DFT results

Compound & Symmetry & Theory & Remark & Result & experimental value \\
\hline
CuB2O4 & P21/c & the learned potential PET-MAD, at its own relaxed structure and not DFT's & - & volume V after geometry optimisation with a machine-learned force field 9.19 Å³ per atom; ML-potential energy of formation for structures optimised with the same potential -1.965 eV/atom; formation energy with respect to competing phases, with relaxations and energies from the same ML interatomic potential 67 meV/atom & CuB2O4 (I-42d): volume = 8.82 Å³/atom (diffraction) \\
KNbOI$_{4}$ & C2 & r²SCAN+rVV10 & - & cell volume per atom 33 Å³ per atom & - \\
PbFCl-type terbium oxychloride & - & PBE & 4f moments left out & net magnetic moment μ 0.0 μB per atom & - \\
hexagonal MnPtGa & P63/mmc & PBE & - & largest local moment 3.61 μ_B; μ_0M_s 0.00 T; modulus of the electron spin polarization P(E$_{F}$) 0.0 %; energy gain of the FM state over the most stable alternative spin configuration -21 meV per magnetic atom & saturation moment per atom = 1.05 μB (Ni2In type, powder, magnetometry) \\